First-principles data

HfAuZn₄ (P6/mmm), ε_[0001] = -2.4%, uniaxial by r2SCAN -> computed band gap 0.00 eV
Cu₄ZnCdSi₂S₄Se₄ (P1), ε_[010] = -0.5%, uniaxial by r2SCAN -> average electron effective mass 0.18 m0
Cd₃Hg₂STe₄ (R3m) by PBEsol (remark: without LO-TO splitting) -> top zone-centre optical mode 242 cm-1
Co₁₀NiPtAl₄ (Imm2), ε_[100] = -3%, uniaxial by PBEsol -> longest Ni bond length in the first coordination shell 2.567 angstrom, average Poisson strain 1.035 %
MnNiV₂O₇ (C2), ε_[001] = -1.5%, uniaxial by HSE06 (remark: not the ground state; doubtful: it relaxed to a cell whose proportions differ from the given one's by over 8%) -> net magnetization 0.64 μ_B/atom
SbSeO (I4/mmm), at the lattice parameters of BiSeO by PBEsol+D3(BJ) -> computed band gap 0.00 eV
IrCo5 (P-62m), +2.4% shear strain between [1-100] and [0001] by MACE-MPA-0 (machine-learned potential) -> strain energy 1.756 meV/atom, shearing stress 2.023 GPa
C₁₆H₁₂N₈Se₂ (P-1), pressure: 3 GPa by SOGGA -> reciprocal of the direction-averaged inverse hole effective mass 2.533 m0
Pb₂HfO₄ (I4/mmm), pressure: 12 GPa by PBEsol -> cell volume per atom 14.2 A^3/atom
MnAl₃ (P4₂/mnm), under biaxial strain of +0.8% in the (001) plane by PBEsol -> density of electronic states g(E) within roughly 0.4 eV on either side of the Fermi level 0.387 states/eV per atom, electron spin polarization in an energy window around E_F 20.61 %, max. atomic spin moment m_s 0.971 Bohr magnetons, strain energy 0.841 meV/atom, average in-plane stress (σ_xx + σ_yy)/2 (tensile > 0) 1.180 GPa
Mg4ZnSeTe4 (Cm), +2.25% biaxial strain in the (001) plane, other dimensions held by SevenNet-l3i5+D3(BJ) (machine-learned potential) -> strain energy 8.401 meV/atom, average in-plane stress (σ_xx + σ_yy)/2 (tensile > 0) 1.852 GPa
Ga₂Al₃O₈ (C2/m), ε_[100] = -1%, uniaxial by PBEsol -> cell volume per atom 9.7 A^3/atom
MgZnSeTe (R3m) by AM05 -> bulk modulus B 45 GPa
Sc₂SSe₂ (R3m) by SevenNet-l3i5+D3(BJ) (machine-learned potential) -> formation energy per atom -1.78 eV atom⁻¹
HfNiGa (P-62m), ε_[0001] = +2%, uniaxial by WC -> computed band gap 0.00 eV
CeCuPO (R-3m) by MACE-MPA-0 (machine-learned potential) -> formation energy per atom -1.87 eV atom⁻¹
HgZn₃S₃Te (R3m), under biaxial strain of -0.8% in the (0001) plane by r2SCAN -> lattice strain perpendicular to the (0001) planes 0.495 %
Ru₃CoAl₄ (Cmmm) by r2SCAN -> lattice parameter along the a axis 5.892 angstrom, unit cell dimension b 11.79 angstrom, unit cell dimension c 2.954 angstrom, density ρ 7.607 g/cm³, mean nearest-neighbour distance 2.533 angstrom
SnTeS₄ (P2/m), shear strain of +4.5% between the [100] and [010] directions by HSE06+D3 -> computed direct band gap 1.692 eV, strain energy 0.781 meV/atom, shearing stress 0.228 GPa
RuPt (P4/mmm), shear strain of +2.25% between the [001] and [100] directions by r²SCAN-L -> density of electronic states g(E) within roughly 0.2 eV on either side of the Fermi level 1.470 states/eV per atom, ⟨v_F⟩ 4.444 10⁵ m/s, strain energy 4.532 meV/atom, shearing stress 4.297 GPa
K₂BaSiSe₄ (I-42m) by PBEsol+D3 -> formation energy per atom -1.24 eV atom⁻¹
AgGaS₂ (R-3m), shear strain of +1.5% between the [11-20] and [1-100] directions by PBEsol+D3 (remark: doubtful) -> reciprocal of the direction-averaged inverse hole effective mass 0.573 m0
Ta₅Mo (Cmmm) by EAM (force field) (remark: without LO-TO splitting) -> top zone-centre optical mode 194 cm-1
MoMnFeGa (F-43m) by PBEsol (remark: without LO-TO splitting) -> top zone-centre optical mode 294 cm-1
RuPdSi (P4/nmm), on the lattice of CoPdSi by r2SCAN -> density of electronic states g(E) within roughly 0.2 eV on either side of the Fermi level 0.881 states/eV per atom
ilmenite-type LiNbO₃ by PBE0 -> computed direct band gap 6.377 eV; vs measured: LiNbO3 (R3c): smallest direct gap 4.12 eV (optical absorption)
ZrAl2 (P6222) by r²SCAN+SOC -> formation energy per atom -0.15 eV atom⁻¹; vs measured: ZrAl2 (C14 Laves, MgZn2 type (hP12), P63/mmc): formation enthalpy -168.9 kJ/mol (298 K, solution calorimetry in liquid Al)
Pb4Sn4SeTe7 (R3m), at 3 GPa by r2SCAN -> lattice parameter along the a axis 4.444 angstrom, unit cell dimension c 87.07 angstrom, density ρ 7.614 g/cm³, mean nearest-neighbour distance 3.118 angstrom, min. Sn–1NN distance 3.118 angstrom, longest Sn bond length in the first coordination shell 3.135 angstrom
Nb₃Si₂ (P4/mbm) by r2SCAN -> second-order elastic constant C33 312.9 GPa, second-order elastic constant C44 137.8 GPa, isotropic Poisson ratio (VRH) 0.249, polycrystalline P-wave velocity 7.236 km s⁻¹, polycrystalline transverse sound velocity 4.185 km s⁻¹, Debye temperature from elastic wave velocities 550.3 K
ScBi₃Ru₂O₉ (C2/m), pressure: 20 GPa by r²SCAN+rVV10 -> net magnetization 0.14 μ_B/atom
OsTlBr6 (R-3m), -0.75% uniaxial strain along [11-20] by HSE06 -> max. atomic spin moment m_s 2.118 Bohr magnetons
Ti2TaMoC3 (P-1), +1% biaxial strain in the (010) plane by r2SCAN -> lattice parameter along the a axis 5.382 angstrom, unit cell dimension b 6.145 angstrom, unit cell dimension c 6.217 angstrom, density ρ 8.138 g/cm³, mean nearest-neighbour distance 2.111 angstrom, min. C–1NN distance 2.096 angstrom